First-principles data

As measured, unstrained NiSi (Pnma) has a volume of 12.09 Å³/atom (diffraction). With r2SCAN meta-GGA, we obtain for NiSi (Pmmn, No. 59) (+1.2% uniaxial deformation along [010]) a cell volume per atom of 11 Å3/atom.
With PET-OMat-S (machine-learned potential), we obtain for Ni3Hg2Ga (P4/mmm, No. 123) (+0.75% uniaxial deformation along [110]) a cell volume per atom of 15 Å3/atom.